DFT results

In experiments on Na2SrSnS4 (R3c), the volume is 24.32 Å³/atom (296 K, diffraction). At the r2SCAN+rVV10 level, sodium strontium tin sulfide (Na2SrSnS4) [Fmm2, orthorhombic] shows an atomic volume of 23.3 A^3/atom.

In the lab, PtS2 (P-3m1) shows a volume of 18.26 Å³/atom (diffraction). According to DFT-r2SCAN, platinum disulphide [Pnnm, orthorhombic] has an atomic volume of 18.0 A^3/atom.

At the r2SCAN+rVV10 level, calcium cerium vanadium oxide (CaCeV2O8) [I-4m2, tetragonal] shows an atomic volume of 13.6 A^3/atom.

As measured, K2LiVO4 (C2/m) has a volume of 15.24 Å³/atom (diffraction). According to DFT-r2SCAN, potassium lithium vanadium oxide (K2LiVO4) [P2_1/m, monoclinic] has an atomic volume of 14.6 A^3/atom.

According to DFT-r2SCAN, Ba2SiH6 [P3m1] has an atomic volume of 16.2 A^3/atom.

At the DFT-PBE level, the Ca-Ag-Ga compound Ca2AgGa [Fm-3m, cubic] shows an atomic volume of 25.3 A^3/atom.

According to r2SCAN+rVV10, calcium magnesium telluride (CaMgTe2) [R-3m, rhombohedral] has an atomic volume of 28.9 A^3/atom.

According to r2SCAN+rVV10, barium cadmium bismuth arsenide (BaCdBiAs) [I4/mmm, tetragonal] has an atomic volume of 30.1 A^3/atom.